crystal & space group & system & theory & remark & result & experiment \\
\hline
Fe2Zr2GeSb & I-42d & without spin polarization & r2SCAN meta-GGA & - & a 6.018 angstrom; unit-cell parameter c 11.96 angstrom; ρ_calc 7.492 g/cm³; ⟨dNN⟩ 2.564 angstrom & - \\
Sn4VS10 & P-3m1 & - & rev-vdW-DF2 & - & a 3.622 angstrom; unit-cell parameter c 28.89 angstrom; ρ_calc 4.283 g/cm³; ⟨dNN⟩ 2.550 angstrom & - \\
FeCu2GeSe4 & Pmn2_1 & - & DFT (PBEsol) & not the ground state & a 7.798 angstrom; unit-cell edge length b 6.715 angstrom; unit-cell parameter c 6.450 angstrom; ρ_calc 5.619 g/cm³; ⟨dNN⟩ 2.377 angstrom & FeCu2GeSe4 (tetragonal, I-42m): density = 5.47 g/cm³ (calculated from X-ray cell) \\
W3NbS4Se4 & P-6m2 & -3% biaxial strain parallel to (0001) & r2SCAN+D3(BJ) & - & a 3.169 angstrom; unit-cell parameter c 25.64 angstrom; ρ_calc 8.105 g/cm³; ⟨dNN⟩ 2.456 angstrom; smallest first-neighbour distance of niobium 2.549 angstrom; maximum first-shell bond length around niobium 2.549 angstrom & - \\
NiCo2Nb3Si3 & P3m1 & uniaxial strain ε = +1% along [0001] & r2SCAN meta-GGA & - & a 3.842 angstrom; unit-cell parameter c 10.65 angstrom; ρ_calc 6.578 g/cm³; ⟨dNN⟩ 2.396 angstrom; smallest first-neighbour distance of cobalt 2.363 angstrom; maximum first-shell bond length around cobalt 2.959 angstrom & - \\
ordered GeSe0.6Te0.4 & C2/m & P = 1.5 GPa & r2SCAN meta-GGA & - & a 13.42 angstrom; unit-cell edge length b 4.049 angstrom; unit-cell parameter c 9.860 angstrom; ρ_calc 6.086 g/cm³; ⟨dNN⟩ 2.806 angstrom & - \\
Ti3SbO2 & P-3m1 & P = 9 GPa & r2SCAN meta-GGA & - & a 3.032 angstrom; unit-cell parameter c 9.230 angstrom; ρ_calc 6.718 g/cm³; ⟨dNN⟩ 2.231 angstrom; smallest first-neighbour distance of oxygen 2.089 angstrom; maximum first-shell bond length around oxygen 2.125 angstrom & - \\
wolframite InTaO4 & P2/c & +2% biaxial strain in the (010) plane & r2SCAN meta-GGA & - & a 4.946 angstrom; unit-cell edge length b 5.696 angstrom; unit-cell parameter c 5.283 angstrom; ρ_calc 8.031 g/cm³; ⟨dNN⟩ 1.978 angstrom; smallest first-neighbour distance of indium 2.150 angstrom & InTaO4 (P2/c): a = 4.829, b = 5.779, c = 5.159 Å (powder XRD, on the paper's own axes) \\
CuAgBrI & P3m1 & - & r2SCAN meta-GGA & - & a 4.288 angstrom; unit-cell parameter c 7.193 angstrom; ρ_calc 5.483 g/cm³; ⟨dNN⟩ 2.565 angstrom & - \\
Nb2CuLaO7Cl & P4/mmm & - & r2SCAN meta-GGA & - & a 3.863 angstrom; unit-cell parameter c 11.77 angstrom; ρ_calc 5.064 g/cm³; ⟨dNN⟩ 2.045 angstrom & a = 3.884, c = 11.736 Å (powder, neutron diffraction) \\
AlFeRuMn & F-43m & - & DFT (PBEsol) & not the ground state & a 5.771 angstrom; ρ_calc 8.252 g/cm³; ⟨dNN⟩ 2.499 angstrom & - \\
monoclinic BiBaO3 & C2/m & uniaxial strain ε = +4.5% along [001] & r2SCAN meta-GGA & - & a 10.74 angstrom; unit-cell edge length b 6.054 angstrom; unit-cell parameter c 6.494 angstrom; ρ_calc 7.744 g/cm³; ⟨dNN⟩ 2.283 angstrom; smallest first-neighbour distance of bismuth 2.126 angstrom & BiBaO3 (monoclinic distorted perovskite, C2/m): a = 6.182, b = 6.136, c = 8.663 Å (ceramic, 300 K, X-ray powder diffraction, on the paper's own axes); unstrained BiBaO3 (orthorhombic): density = 7.88 g/cm³ \\
Pt2Sn2TaSe10 & P-3m1 & - & r2SCAN+D3(BJ) & - & a 3.718 angstrom; unit-cell parameter c 29.37 angstrom; ρ_calc 7.546 g/cm³; ⟨dNN⟩ 2.604 angstrom; smallest first-neighbour distance of tin 2.683 angstrom; maximum first-shell bond length around tin 2.684 angstrom & - \\
AlFeMn & I4mm & - & DFT (PBEsol) & - & a 2.654 angstrom; unit-cell parameter c 9.490 angstrom; ρ_calc 6.844 g/cm³; ⟨dNN⟩ 2.391 angstrom & - \\
BePbS2 & R-3m & P = 1.5 GPa & r2SCAN meta-GGA & - & a 3.620 angstrom; unit-cell parameter c 19.44 angstrom; ρ_calc 6.328 g/cm³; ⟨dNN⟩ 2.537 angstrom; mean distance d_avg of the 6 nearest atoms from the Be site 2.408 angstrom & - \\
Ga4Ir3Co & Im-3m & - & r2SCAN meta-GGA & - & a 6.004 angstrom; ρ_calc 14.04 g/cm³; ⟨dNN⟩ 2.600 angstrom & - \\